Simulation summary

Q: What does GGA-PBEsol give for Pb_Ge in Co5Ge3 (P6_3/mcm, No. 193) (substituted fraction x = 1/12)?
A: The electronic DOS in a window of about ±0.4 eV centered on the Fermi energy is 0.997 states/eV per atom, the spin polarisation in the vicinity of the Fermi level is -34.05 %, the total spin magnetic moment of the cell is 11.4 μB and the maximum spin magnetic moment on a single atom is 0.804 μB.

Task: estimate the HISS result for Sn4As3S (Cmmm, No. 65).
Answer: electronic DOS in a window of about ±0.4 eV centered on the Fermi energy 0.343 states/eV per atom

Q: What does HSE give for neutral O_i in HgCd3Se2Te2 (Amm2, No. 38) (32-site supercell)?
A: The calculated widest gap in the density of states around E_F is 0.995 eV and the calculated HOMO-LUMO energy gap ΔE_HL is 0.995 eV.

Task: estimate the PET-OMat-S (machine-learned potential) result for MoW2Ta (F-43m, No. 216).
Answer: V/N 16.5 Å³ per atom

Task: estimate the GGA-PBEsol result for a neutral Cr vacancy in NaCaCrH6 (F-43m) (36-atom cell).
Answer: total spin magnetic moment of the cell 8 μB and maximum spin magnetic moment on a single atom 1.972 μB

Q: What does GGA-PBEsol give for the (110) surface of full-Heusler Fe2MnGe (4.0 Å thick film)?
A: The specific surface energy is 2.31 J/m2.

Task: estimate the PBEsol+SOC result for an atomically thin sheet of HfSHBr (remark: doubtful).
Answer: ionization energy 6.53 eV

Q: What does GGA-PBEsol give for the (110) surface of ScIrBi (F-43m) (4.5 Å film)?
A: The specific surface energy is 1.14 J/m2.

Task: estimate the HSE result for the (001) surface of tetragonal yttrium dicarbide (I4/mmm, No. 139) (6.1 Å thick film).
Answer: workfunction 4.14 eV

Q: What does GGA-PBEsol give for the (010) surface of Rh2Sc7Se2 (Imm2, No. 44) (21.0 Å thick film)?
A: The specific surface energy is 1.90 J/m2.

Q: What does GGA-PBEsol give for Pt3Fe2V (P4/mmm, No. 123)?
A: The bulk modulus K is 241 GPa.

Task: estimate the HSE result for Pt3Mo (Pmmm, No. 47).
Answer: electronic DOS in a window of about ±0.4 eV centered on the Fermi energy 0.543 states/eV per atom

Task: estimate the HSEsol+SOC result for the (100) surface of CsTiSeS2 (P-1) (5.4 Å film).
Answer: CBM depth below vacuum 3.27 eV

Q: What does HSE give for the (11-20) surface of Cd2RaAs2 (P-3m1, No. 164) (6.8 Å thick film)?
A: The average nearest-neighbor distance is 2.819 Å, the height difference between the highest and lowest nuclei in the film is 4.856 Å and the shortest interatomic contact is 2.675 Å.

Q: What does HSE give for the (11-20) surface of SrBaSbI (R3m, No. 160) (4.9 Å thick film)?
A: The ionization energy is 3.90 eV.

Task: estimate the GGA-PBEsol result for Au_Bi (6-fold site) in pilsenite (Bi4Te3) (substituted fraction x = 1/16).
Answer: substitution energy 1.11 eV

Q: What does N12-SX give for neutral V_Ga (3-fold site) in Al4Ga2N3P3 (P3m1, No. 156) (48-site supercell) (remark: doubtful: the moment doesn't fit the electron count, so bands are partly filled on this k-mesh)?
A: The calculated widest gap in the density of states around E_F is 0.246 eV, the calculated HOMO-LUMO energy gap ΔE_HL is 0.000 eV, the total spin magnetic moment of the cell is 1.999 μB and the maximum spin magnetic moment on a single atom is 0.493 μB.

Q: What does GGA-PBEsol give for SnPdNi5Sr2 (Cm, No. 8)?
A: The polycrystalline longitudinal elastic wave velocity v_l is 4.181 km/s, the v_t (polycrystal) is 1.929 km/s and the Debye temperature from elastic wave velocities is 251.7 K.

Task: estimate the CHGNet 0.3.0 (machine-learned potential) result for FeCuSbAsO6 (R3).
Answer: V/N 12.1 Å³ per atom

Q: What does revTPSS give for Ta_Nb in high-temperature tetragonal niobium oxide phosphate (substituted fraction x = 1/4) (remark: doubtful: it includes the strain energy of another functional's geometry)?
A: The substitution energy is -0.43 eV.

Q: What does PET-OMat-S (machine-learned potential) give for the (001) surface of Rh8Ni (I4/mmm) (3.8 Å film)?
A: The specific surface energy is 2.33 J/m2.

Task: estimate the HSE result for the (11-20) surface of Al6CuPt3 (P3m1, No. 156) (4.2 Å thick film).
Answer: calculated E_g 0.00 eV

In experiments on Ag (phase not stated), the work function is 4.3 eV (in vacuum).
Task: estimate the HSE03 result for the (11-20) surface of 4H-Ag (P63/mmc) (5.7 Å film) (remark: doubtful).
Answer: workfunction 3.96 eV

Task: estimate the r²SCAN result for the (100) surface of GaZnAu2La (I-4m2, No. 119) (4.3 Å thick film).
Answer: average nearest-neighbor distance 2.704 Å, height difference between the highest and lowest nuclei in the film 2.620 Å and shortest interatomic contact 2.585 Å

Measurements on V2O5 (Pmmn) find a = 3.545, b = 11.498, c = 4.345 Å (diffraction, on the paper's own axes).
Task: estimate the GGA-PBEsol result for alpha-vanadia (Pmmn, No. 59).
Answer: lattice constant a 3.537 Å, unit-cell edge length b 11.51 Å and lattice parameter c 4.370 Å

Q: What does HSE12s give for zirconium molybdate (P-3m1, No. 164)?
A: The calculated widest gap in the density of states around E_F is 4.865 eV and the calculated HOMO-LUMO energy gap ΔE_HL is 4.865 eV.

Task: estimate the N12 result for an atomically thin sheet of 1T-tantalum ditelluride (P-3m1, No. 164) (1L nanosheet).
Answer: workfunction 4.08 eV

Q: What does HISS give for the (100) surface of MgZn2Te3 (I-4m2) (10.9 Å film)?
A: The ionization energy is 6.16 eV.

Task: estimate the PET-OMat-S (machine-learned potential) result for the (110) surface of BaCaCdAs2 (Cmc21) (8.6 Å film).
Answer: specific surface energy 0.70 J/m2

Q: What does r²SCAN give for RuMo2Te4 (P-1, No. 2) (remark: doubtful: the gap is so narrow that the bands may be inverted)?
A: The orientationally averaged effective hole mass (harmonic average) is 0.314 m0.

Q: What does TASK give for the (100) surface of SrRbSb (P4/nmm, No. 129) (14.0 Å thick film)?
A: The CBM depth below vacuum is 0.57 eV.

Q: What does GGA-PBEsol give for the (100) surface of Cu2Ni3Co (Pmn2_1, No. 31) (4.9 Å thick film)?
A: The net magnetization is 0.62 μB per atom.